First-principles data

| Formula | Symmetry | Case | Theory | Remark | Result | experiment |
|---|---|---|---|---|---|---|
| tetragonal GaP | I4mm | at 1.5 GPa | DFT (LDA) | - | N(EF) 0.358 states/eV per atom; mean Fermi velocity ⟨vF⟩ 8.658 10⁵ m/s | - |
| rhombohedral Ge13Si | R3m | (10-10) biaxial strain, ε = +3% | PBEsol0 | - | calculated bandgap energy 0.70 eV | - |
| orthorhombic ZrTa2HfSi4 | Pmm2 | (001) in-plane biaxial strain of +2%, no out-of-plane cell relaxation | DFT-PBE | - | density of states within about 0.2 eV of the Fermi energy 0.446 states/eV per atom; average of the two in-plane principal stresses (tension taken as positive) 6.508 GPa | - |
| PbSiCSn | P3m1 | - | rev-vdW-DF2 | - | volume per atom 21.0 Å³ per atom | - |
| WMoS2Se2 | - | sheet, +3.2% uniaxial strain along a shortest lattice vector, other dimensions held | GFN1-xTB (tight binding) | without LO-TO splitting | ω_max(Γ) 385 cm⁻¹ | - |
| Sr2AlNbO6 | P4/mmm | on the lattice of Sr2ScNbO6 | DFT-r2SCAN | - | calculated bandgap energy 1.00 eV | - |
| K2NiF4-type MnSr2O4 | - | - | HSEsol | - | highest spin magnetic moment among all atomic sites 2.928 μB | ordered moment 2.42 μB (K2NiF4 type, for Mn, along c, neutron diffraction) |
| rhombohedral NbLi7O6 | R3 | (0001) biaxial strain, ε = -2% | DFT-PBE | - | me* 2.40 m_e | - |
| IrAg | Cmmm | - | DFT-r2SCAN | - | density of states within about 0.2 eV of the Fermi energy 1.052 states/eV per atom; mean Fermi velocity ⟨vF⟩ 3.819 10⁵ m/s | - |
| cubic NbTl3Se4 | I-43m | - | HSEsol | - | calculated lowest direct bandgap 2.828 eV | - |
| tetragonal AlInGa6N8 | P-42m | (001) biaxial strain, ε = +1% | DFT-PBEsol | - | volume per atom 11.8 Å³ per atom | - |
| tetragonal GeScSbSe4 | I-4m2 | - | DFT-PBEsol | - | mass density 5.456 g/cm^3; average nearest-neighbor distance 2.724 Å; lattice parameter a 5.552 Å; unit-cell edge length c 10.97 Å; mean Sc-site bond distance (CN = 6) 2.736 Å | - |
| hexagonal CoSc5Sb3 | P6_3/mcm | - | MACE-MPA-0 (machine-learned potential) | - | shear modulus (VRH average) 34.74 GPa; VRH-averaged elastic modulus E 89.07 GPa; elastic constant C11 134.6 GPa; elastic constant C12 60.49 GPa; elastic constant C13 35.51 GPa; elastic constant C33 96.68 GPa | - |
| orthorhombic SnGe7 | Pmm2 | (001) in-plane biaxial strain of +1.6%, no out-of-plane cell relaxation | GFN1-xTB (tight binding) | - | calculated bandgap energy 0.00 eV | SnGe7 (alloy, Fd-3m): band gap 0.49 eV (film, 4 K, photoluminescence peak) |
| monoclinic V2TiZrN4 | P2/m | (001) biaxial strain, ε = -2.4% | DFT-PBE | doubtful | density of states within about 0.2 eV of the Fermi energy 0.527 states/eV per atom; energy difference ΔE with respect to the unstrained lattice 18.17 meV per atom; average of the two in-plane principal stresses (tension taken as positive) -12.54 GPa | - |
| trigonal AlInN2 | P3m1 | (0001) biaxial strain, ε = -2% | DFT-PBE | - | lattice parameter a 3.270 Å; unit-cell edge length c 5.566 Å; mass density 5.471 g/cm^3; average nearest-neighbor distance 1.955 Å; min. N–1NN distance 1.873 Å; largest N–ligand distance in the first coordination shell 2.196 Å | - |
| ScInYGaN4 | P2/m | +1.6% uniaxial strain along [100], other dimensions held | revPBE | - | calculated bandgap energy 0.25 eV | - |
| KNbO3 | P4mm | +1.5% biaxial strain in the (001) plane | MACE-MPA-0 (machine-learned potential) | - | energy difference ΔE with respect to the unstrained lattice 5.343 meV per atom; average of the two in-plane principal stresses (tension taken as positive) 4.182 GPa | - |
| Na4Ag4SeSTe2 | I4mm | +1.2% biaxial strain in the (001) plane | DFT-r2SCAN | - | calculated bandgap energy 0.65 eV | - |
| monoclinic AgLiO | C2/c | at 2.5 GPa | r2SCAN+rVV10 | - | calculated bandgap energy 1.11 eV | - |
| TiSiC2 | R3m | on the lattice of ZrSiC2 | r2SCAN0 | - | calculated bandgap energy 2.64 eV | - |
| RbKH4N2 | Pm | -0.75% uniaxial strain along [100] | DFT-PBEsol | - | me* 0.40 m_e | - |
| In2Ga2Se3Te | Cm | - | PBE+D3(BJ) | - | lowest optical phonon frequency at Γ (imaginary shown as negative) 41.58 cm⁻¹ | - |
| orthorhombic WZrO5 | Amm2 | - | DFT-PBE | - | calculated bandgap energy 0.15 eV | - |